Simulation summary

B1 SrSe by r2SCAN0 => calculated energy gap 4.03 eV; vs measured: band gap 3.81 eV (NaCl structure, 2 K, indirect, X-Gamma)
MnGeAs2 (I-42d) by B3LYP => calculated energy gap 1.79 eV
barium silver tin sulfide BaAg2SnS4 (I222), r²SCAN-relaxed geometry by HSE06 with spin-orbit coupling => calculated energy gap 1.38 eV; vs measured: band gap 1.77 eV (orthorhombic, single crystal)
antifluorite Mg2Ge (Fm-3m), r²SCAN-relaxed geometry by G0W0 from r2SCAN => calculated energy gap 0.77 eV; vs measured: band gap 0.57 eV (CaF2 type, indirect, optical)
zinc chromium oxide ZnCr2O4 (Fd-3m), r2SCAN+U relaxed structure by B3LYP => calculated energy gap 4.73 eV
lithium strontium aluminum fluoride LiSrAlF6 (P-31c) by HSE06 => calculated energy gap 9.68 eV; vs measured: optical gap 10.4 eV (optical absorption edge)
half-Heusler YNiSb, r²SCAN-relaxed geometry by GLLB-SC => calculated energy gap 0.21 eV
CsSmCdSe3 (Cmcm) by vdW-DF3-opt2 (remark: 4f levels left out) => calculated energy gap 1.93 eV; vs measured: band gap 2.45 eV (single crystal, (001) face)
rock-salt KBr, using the r2SCAN-rVV10 relaxed structure by PBE0 => calculated energy gap 6.40 eV; vs measured: band gap 7.5 eV (rock-salt, approximate)
cotunnite-type SnCl2 (Pnma) by B3LYP (remark: it relaxed far from the starting structure) => calculated energy gap 4.36 eV; vs measured: band gap 3.9 eV (300 K, diffuse reflectance)
copper iron selenide CuFeSe2 (P-42m), r²SCAN-relaxed geometry by r2SCAN0 => calculated energy gap 2.45 eV
alpha-InCl (P2_13), using the r2SCAN-rVV10 relaxed structure by CAM-B3LYP => calculated energy gap 5.26 eV